Calculated properties

wolframite nickel tungsten oxide | derived from a Pourbaix diagram (r2SCAN+U, with tabulated energies of ions and oxides) | maximum Pourbaix decomposition energy per Ni atom at pH 0 from 1.23 to 1.8 V 0.73 eV